ordered WSi1.5Ge0.5 in Amm2, (010) face, thickness t = 4.6 Å
functional: DFT-PBE
mean NN distance: 2.570 Å
film thickness measured between the outermost atomic centers: 3.212 Å
shortest interatomic distance: 2.533 Å

Co-Ag-Cu compound CoAgCu in I4mm
functional: MACE-MPA-0 (machine-learned potential)
elastic stiffness coefficient c44: 72.44 GPa
Voigt-Reuss-Hill Poisson ratio ν_VRH: 0.325
longitudinal wave velocity of the polycrystalline aggregate: 4.442 km/s
polycrystalline transverse sound velocity: 2.264 km/s
Θ_D (elastic): 315.6 K

sodium gold oxide (NaAuO2) in C2/m, (100) face, thickness t = 6.0 Å
functional: PBE+D4
remark: doubtful: it includes the strain energy of another functional's geometry
γ_surf: 0.41 J/m²

eta2-AlCu in C2/m, (100) surface, 10.9 Å film
functional: DFT-r2SCAN
work function Φ: 4.08 eV

Si2CGe in Pmn21, (100) face, thickness t = 6.7 Å
functional: DFT-PBE
γ_surf: 0.64 J/m²

NbWS2Te2 in P-6m2, In incorporated on the W sublattice (In_W), sublattice concentration 1/4
functional: rev-vdW-DF2
DOS near E_F (about ±0.4 eV): 0.699 states/eV per atom

Be4ReGa in F-43m, neutral C interstitial, 24-atom cell
functional: DFT-PBE
DOS near E_F (about ±0.4 eV): 0.353 states/eV per atom

rock-salt MgS in Fm-3m, (110) surface, 14.6 Å film
functional: DFT-PBEsol
mean NN distance: 2.515 Å
film thickness measured between the outermost atomic centers: 12.96 Å
shortest interatomic distance: 2.441 Å

cesium rubidium zirconium chloride (CsRbZrCl6) in F-43m
functional: DFT-PBEsol
E_mix (ref. Rb2ZrCl6 and Cs2ZrCl6, both Fm-3m): 1.404 meV atom⁻¹

SrZrTe6 in Amm2, sheet, 2 layers
functional: PBE+D3(BJ)
cleavage energy: 0.54 J/m²

tin copper oxide (SnCuO2) in P4mm, two-dimensional (2D) nanosheet, N = 4 layers
functional: PBE+U
remark: doubtful
DOS near E_F (about ±0.2 eV): 0.349 states/eV per atom

clausthalite (PbSe)
functional: DFT-PBE
volume per atom: 30.0 Å^3/atom
observed: volume 28.45 Å³/atom (120 K, diffraction)

wurtzite HgTe, (10-10) face, thickness t = 8.0 Å
functional: DFT-PBE
ionization energy: 4.84 eV
observed: HgTe (F-43m): ionisation energy 5.5 eV (photoelectric threshold)

ordered In1.5Ga0.5O3 in R3, Cd incorporated on the Ga sublattice (Cd_Ga), sublattice concentration 1/4
functional: revTPSS
remark: doubtful: it includes the strain energy of another functional's geometry
energy of substitution: 3.93 eV

In6Te2Se3S in Cm, sheet, 2 layers
functional: PBE+D3(BJ)
computed E_g: 0.98 eV

Co5Ni3Ge5Si3 in Pm
functional: DFT-PBEsol
remark: doubtful: it includes the strain energy of another functional's geometry
enthalpy of formation: -0.33 eV/atom

Ni2AsBi in P-6m2, (11-20) face, thickness t = 5.7 Å
functional: PBE+rVV10L
remark: doubtful: it includes the strain energy of another functional's geometry
γ_surf: 1.06 J/m²

zinc oxide (ZnO), (10-10)-oriented film, thickness ≈ 11 Å, Cd substituted for the outermost Zn
functional: DFT-PBE
ionization energy: 5.06 eV

wurtzite InSb in P63mc, (11-20) face, thickness t = 9.4 Å
functional: DFT-PBE
mean NN distance: 2.847 Å
film thickness measured between the outermost atomic centers: 7.557 Å
shortest interatomic distance: 2.832 Å

Ag-Au-Cu-In compound AgAuCu2In8 in P422
functional: r²SCAN+rVV10
DOS near E_F (about ±0.4 eV): 0.334 states/eV per atom

PbSnTe2 in R-3m, (11-20) surface, 9.0 Å film
functional: DFT-PBEsol
ionization energy: 4.59 eV

ordered W0.5Mo0.5N in P3m1, neutral vacancy on the W sublattice (V_W), 36 atoms per supercell, pure elements as reference
functional: DFT-PBE
formation energy E_f: 1.66 eV

epsilon-InSe in P-6m2, sheet, 1 layer
functional: PBE+D3(BJ)
cleavage energy: 0.31 J/m²

lanthanum gallium aluminum oxide (La2GaAlO6) in I4/m
functional: DFT-PBEsol
remark: without LO-TO splitting
highest optical phonon frequency at Γ: 740 1/cm